First-principles data

Q: What does r2SCAN meta-GGA give for Pd$_{2}$Y$_{6}$Zn (No. 71)?
A: The net magnetic moment is 0.00 μB/atom.

Q: What does r2SCAN meta-GGA give for AgHf$_{2}$N (No. 63)?
A: The shear modulus is 77 GPa and the Young's modulus is 198 GPa.

Q: What does r2SCAN meta-GGA give for CdHg$_{2}$ (No. 139)?
A: The density is 11.92 g/cm³, the energy above competing phases is 8 meV/atom, the cohesive energy is 0.66 eV/atom and the states at Fermi level is 0.28 per eV per atom.

Task: estimate the r2SCAN+rVV10 result for fluorite-type Al$_{2}$Pt (No. 225).
Answer: formation energy -0.93 eV/atom
Measurements on Al2Pt (Fm-3m) find a formation enthalpy of -252 kJ/mol (quoted from the de Boer and Pretorius compilations).